First-principles data

At the r2SCAN0 level, Tm₂CdS₄ thiospinel shows an average volume per atom of 24.4 Å³ per atom. In experiments on Ba (Im-3m), the shear modulus is 4.86 GPa, the Young's modulus is 12.8 GPa (A2, 298 K), the Poisson's ratio is 0.28 (A2, 298 K), the C11 is 12.6 GPa (single crystal) and the C12 is 8 GPa (single crystal). According to B3LYP, body-centered cubic elemental barium has an aggregate shear modulus of 5.05 GPa, an orientation-averaged Young's modulus of 12.7 GPa, an effective isotropic Poisson ratio of 0.254, an elastic stiffness c11 of 11.0 GPa, an elastic stiffness c12 of 7.4 GPa and an elastic stiffness c13 of 7.4 GPa. In experiments on CaAl2Si2O7(OH)2·H2O (Cmcm), the volume is 8.90 Å³/atom (diffraction). At the vdW-DF3-opt2 level, lawsonite (CaAl₂Si₂O₇(OH)₂·H₂O) (space group Cmcm) shows an average volume per atom of 8.9 Å³ per atom. According to r2SCAN0, Li₂Mo₂O₅(SeO₃)₂ (space group Pmn2₁) (using the r²SCAN-relaxed structure) has a calculated direct band gap of 4.72 eV. According to revTPSS, LaNi₁₂B₆ (space group Cmc2₁) has a μ_spin(Ni) of 0.00 Bohr magnetons. At the LAK level, Ba3V2O8 (space group R-3m) shows a formation energy of -3.18 eV/atom. In the lab, GaAs (F-43m) shows an electronic permittivity of 10.92. At the HSE06 level, gallium monoarsenide (using the r²SCAN-relaxed structure) (remark: on the structure from r²SCAN) shows an electronic part of the relative permittivity (εel) of 10.8. According to rVV10, L12 FeNi3 (space group Pm-3m) has a formation energy of -0.08 eV/atom. According to revPBE, zircon-type terbium(III) phosphate has an aggregate shear modulus of 55.4 GPa, an orientation-averaged Young's modulus of 144 GPa, an effective isotropic Poisson ratio of 0.301, an elastic stiffness c11 of 213 GPa, an elastic stiffness c12 of 23.3 GPa and an elastic stiffness c13 of 85.5 GPa. According to HSE06, La2O2Te (space group I4/mmm) has a calculated bandgap of 2.77 eV. At the rev-vdW-DF2 level, Fe2P-type dinickel phosphide shows a μ_spin(Ni) of 0.00 Bohr magnetons. In experiments on CuInTe2 (I-42d), the formation enthalpy is -107.1 kJ/mol. According to PBEsol, copper indium ditelluride (space group I4̄2d) has a formation energy of -0.22 eV/atom. Experimentally, Ca(OH)2 (P-3m1) has a C44 of 12 GPa (single crystal, Brillouin scattering) and a C66 of 31.55 GPa (portlandite). At the r²SCAN level, calcium dihydroxide (space group P3̄m1) shows an elastic stiffness c44 of 11.9 GPa and an elastic stiffness c66 of 37.0 GPa. Experiment gives BiSeI (Pnma) a formation enthalpy of -102.4 kJ/mol (powder, 298 K, EMF with an ionic-liquid electrolyte). At the r2SCAN-L level, bismuth selenide iodide (space group Pnma) shows a formation energy of -0.49 eV/atom. In the lab, K3GdF6 (P21/c) shows a = 6.376, b = 6.592 Å (single crystal, single-crystal X-ray diffraction, on the paper's own axes). According to HSE06+D3, K₃GdF₆ (space group P2₁/c) has a unit-cell parameter a of 6.291 Å, a b lattice parameter of 6.568 Å, a c lattice constant of 10.796 Å and a β angle of 124.04 °. At the vdW-DF2 level, fluorite-type titanium(II) hydride shows a net spin moment of 0.03 Bohr magnetons per atom.